compound  symmetry  case  functional  remark  result  expt.
AlInB2N4  Pm  -  HSE06  -  calculated smallest direct gap 3.502 eV  -
Al3Hg3Sb3SO2  Cm  -  PBEsol  -  volume 26.6 Å³/atom  -
Al2RbCsS4  C2  -  r²SCAN+D4  -  hole mass (harmonic mean over directions) 1.793 m_e; highest zone-centre vibration of the computed cell 530.5 cm⁻¹; energy of mixing from RbAlS2 and CsAlS2 in the C2/c structure 4.013 meV/atom  -
Sc2S3  R-3  at 0.5 GPa  HSE06  -  calculated smallest direct gap 2.819 eV  Sc2S3 (Fddd): optical gap 2.53 eV (at an unstated temperature, by diffuse reflectance, on a powder)
Cu4PdCa  F-43m  -  LDA  -  density of states within about 0.2 eV of the Fermi level 0.251 states/eV per atom  -
ZrAsSe  C2/m  -  AM05  -  calculated band gap 0.00 eV  -
RuTa3  Cmcm  -  PET-MAD-S 1.6 (machine-learned potential)  -  formation energy -0.22 eV/atom  -
Ba5Se4Te  Immm  -  MN15  -  calculated smallest direct gap 3.595 eV  -
LuFClI  R3m  at the lattice parameters of LaFClI  r²SCAN+D3(BJ)  -  lowest optical phonon at the zone centre (negative if imaginary) 13.32 cm⁻¹  -
Al3CuTa4  P3m1  -  r²SCAN  -  volume 16.6 Å³/atom  -
CoAuO2  R-3m  -  PBEsol  -  elastic constant C44 39.52 GPa; Poisson's ratio (Hill average) 0.354; longitudinal speed of sound in a polycrystal 5.294 km/s; transverse speed of sound in a polycrystal 2.516 km/s; elastic Debye temperature 381.4 K  -
ScLaS2  P4/mmm  -  SOGGA11  without LO-TO splitting  highest zone-center phonon 385 cm-1  -